DFT results

In experiments on unstrained HgS (P3221), the volume is 23.55 Å³/atom (diffraction). r²SCAN+D4+SOC predicts that cinnabar (mercuric sulfide) ((11-20) biaxial strain, ε = +0.8%) has a mean atomic volume of 24.7 A^3/atom. DFT-r2SCAN predicts that SnGe7Si4 (P3m1) has a mean atomic volume of 22.8 A^3/atom. DFT-PBEsol gives ScCd2 (P6/mmm) a mean atomic volume of 20.7 A^3/atom. DFT-PBEsol predicts that ordered Ir3Si0.5Ge0.5 (I-42m) (+0.75% uniaxial deformation along [001]) has a mean atomic volume of 13.9 A^3/atom. r²SCAN+rVV10 gives La2Co4SbAs3 (Amm2) a mean atomic volume of 17.8 A^3/atom. SCAN gives HfAuNiZn (F-43m) a mean atomic volume of 15.2 A^3/atom. DFT (LDA) gives A15 Cr3Ge a mean atomic volume of 11.2 A^3/atom. DFT-PBEsol gives CrB-type scandium monosilicide a mean atomic volume of 17.6 A^3/atom.